Computed values

[DFT (PBEsol)] PtPdSnSi (Pmc21), -1% biaxial strain in the (010) plane: longest distance from Pt to its first shell of neighbours = 2.955 Å, strain normal to the (010) plane = 1.214 %
[MACE-MPA-0 (machine-learned potential)] half-Heusler ScNiSb (F-43m): volume = 19 Å³ per atom
[DFT (r2SCAN)] Si2GeO6 (C2), +1% strain applied along the [010] axis: calculated smallest direct gap = 5.491 eV
[DFT (PBEsol)] Zr3Si3N8 (R-3m): calculated smallest direct gap = 1.485 eV
[DFT (PBE)] Pb2Zn3S4Se (Imm2): volume = 27 Å³ per atom
[DFT (PBE)] Ta2RuFe (P4/mmm), on the lattice of V2RuFe: density of states within about 0.2 eV of the Fermi level = 0.702 states/eV per atom, mean Fermi velocity = 4.145 10⁵ m/s, spin polarisation near the Fermi level = 41.68 %, largest spin moment on one atom = 1.179 μB
[DFT (PBE)] Ge2BiSb3Se8 (C222) (remark: doubtful: it includes the strain energy of another functional's geometry): formation energy = -0.2 eV per atom
[DFT (PBE)] CdZn2Te3 (C2221), +2.25% biaxial strain in the (100) plane: volume = 32 Å³ per atom
[PBE+D3(BJ)] ordered W0.75Mo0.25Se2 (Imm2): longest distance from Mo to its first shell of neighbours = 2.534 Å
[PBE+D3(BJ)] Li2Sn2O5 (Ccc2): calculated smallest direct gap = 2.041 eV
[revPBE] ordered YSc0.5Ga0.5N2 (R-3m), cell parameters taken from Y2ScInN4: calculated smallest direct gap = 1.546 eV
[GFN1-xTB (tight binding)] ordered PbS0.125Se0.875 (Amm2), +1% strain applied along the [100] axis: energy relative to the unstrained cell = 2.218 meV/atom, uniaxial stress, positive in tension = 2.689 GPa
[DFT (PBE)] w-BN, (0001) in-plane biaxial strain of +1.5%, no out-of-plane cell relaxation: electron effective mass = 0.43 electron masses
[DFT (PBEsol)] fluorite-type LuH2: volume = 10 Å³ per atom; vs experiment: volume 10.62 Å³/atom (diffraction)
[MACE-MPA-0 (machine-learned potential)] TaW5N6 (C2/m): shear modulus (Hill average) = 205.2 GPa, Young's modulus (Hill average) = 538.6 GPa
[DFT (r2SCAN)] SrZrO3 (P4/mbm): bulk modulus = 158 GPa; vs experiment: SrZrO3 (Pnma): bulk modulus 157 GPa (powder, quoted from McKnight et al. and Knight and Bull)